DFT results

1. AlBNAs (space group R3m), -1% uniaxial strain along [0001]: GGA-PBEsol bulk elastic modulus 157 GPa
2. rock salt RbI, at 2 GPa: DFT-LDA bulk elastic modulus 24 GPa; vs expt.: RbI (NaCl structure, Fm-3m) at ambient pressure: bulk modulus 10.5 GPa (298 K, adiabatic)
3. MoNb (space group Pm-3m, No. 221), (1,1) superlattice: r²SCAN bulk elastic modulus 225 GPa
4. wurtzite InAs (space group P63mc): PET-OMAD-S (machine-learned potential) bulk elastic modulus 52 GPa; vs expt.: InAs (F-43m): bulk modulus 61 GPa
5. C3Si5 (space group P-4m2, No. 115): GGA-PBEsol bulk elastic modulus 165 GPa
6. ordered Si0.5Ge0.25Sn0.25 (space group P-4m2, No. 115), biaxially strained by -1% in the (001) plane: GGA-PBEsol bulk elastic modulus 73 GPa
7. ordered Ga0.5Sc0.5N (space group R-3m, No. 166): GGA-PBEsol bulk elastic modulus 218 GPa
8. LaRbS2 (space group R-3m, No. 166): GGA-PBEsol bulk elastic modulus 41 GPa
9. Mg2Si (space group Fm-3m, No. 225), uniaxial strain ∥ [001]: +3%: GGA-PBEsol bulk elastic modulus 52 GPa; vs expt.: unstrained Mg2Si (Fm-3m): bulk modulus 55 GPa
10. zircon VLuO4, at 6 GPa: GGA-PBEsol bulk elastic modulus 176 GPa; vs expt.: VLuO4 (I41/amd): bulk modulus 147 GPa (powder, high-pressure X-ray diffraction in methanol-ethanol)
11. alpha-Ti (space group P63/mmc): GGA-PBEsol bulk elastic modulus 120 GPa; vs expt.: bulk modulus 107.7 GPa (293 K)
12. BeSO4 (space group I-4): GGA-PBEsol bulk elastic modulus 32 GPa
13. TiSi2C3 (space group I-4m2, No. 119): DFT-LDA bulk elastic modulus 206 GPa
14. MoWHfC3 (space group P3m1, No. 156): PET-OMAD-S (machine-learned potential) bulk elastic modulus 290 GPa
15. matlockite-type BaFCl, at 3 GPa: PET-OMAD-S (machine-learned potential) bulk elastic modulus 60 GPa; vs expt.: BaFCl (P4/nmm): bulk modulus 45 GPa (powder, high-pressure X-ray diffraction)
16. wurtzite BP: GGA-PBEsol bulk elastic modulus 170 GPa; vs expt.: BP (F-43m): bulk modulus 172 GPa